DFT results

r²SCAN run on B3N2As in P3m1, neutral N interstitial, 48-atom cell, from the pure elements finished: ΔE_f = 1.91 eV
HSE06 run on Ti₄Ir₇Si₆ in Im3̄m, No. 229 finished: density of states within about 0.4 eV of the Fermi energy = 0.468 states/eV per atom
LDA run on brookite (TiO₂), (010) surface plane, 13.8 Å slab finished: EA = 5.80 eV [experimental value: TiO2 (phase not stated): electron affinity = 3.9 eV]
r²SCAN run on RhGaSb in F4̄3m, No. 216, neutral Sb vacancy defect (VSb), 24-atom supercell finished: mean outward NN displacement Δr around the defect = 0.072 Å, largest displacement magnitude among host-lattice atoms = 0.099 Å
r²SCAN run on BaCuSi in P2₁3, No. 198, Y atom occupying a Ba lattice site (YBa), substitution level 1/8 finished: ΔE_sub = -0.09 eV
optB86b-vdW run on Sr₂CaAu(110) surface in Pnma, No. 62, 9.4 Å slab finished: work function = 2.80 eV
PBEsol run on L21 TaCo₂Al finished: density of states within about 0.4 eV of the Fermi energy = 0.541 states/eV per atom, spin polarization near the Fermi level = 0.30 %, maximum atom-resolved spin moment = 0.980 μB, spin-orbit-induced magnetic anisotropy energy (positive for an easy axis) = 0.000 meV/atom, K_MCA (> 0 for an easy axis) = 0.000 MJ/m³, μ_orb of the most magnetic element = 0.053 μB [experimental value: ordered moment = 0.75 μB (for Co)]
OFR2 run on Ti2VO6 in P42/mnm, neutral O vacancy (site 1 of 2), 36-atom cell, from the pure elements (remark: doubtful: it includes the strain energy of another functional's geometry) finished: ΔE_f = 3.59 eV
r²SCAN run on CsPbInCl₆ in P312, No. 149, Al atom occupying a Pb lattice site (AlPb), substitution level 1/6 finished: calculated largest spacing between adjacent energy levels near the Fermi level = 3.113 eV, calculated energy gap between occupied and unoccupied states = 0.000 eV
optPBE-vdW run on TaNbCo4Al2 in P4/mmm finished: density of states within about 0.4 eV of the Fermi energy = 0.507 states/eV per atom, spin polarization near the Fermi level = 11.21 %, maximum atom-resolved spin moment = 0.988 μB
LDA run on TiTe in P4/nmm, No. 129, neutral Ti vacancy defect (VTi), 32-atom supercell finished: density of states within about 0.4 eV of the Fermi energy = 0.650 states/eV per atom
PBEsol run on MgCu4In in F-43m, Al substituting for In, 1 in 4 finished: ΔE_sub = -0.08 eV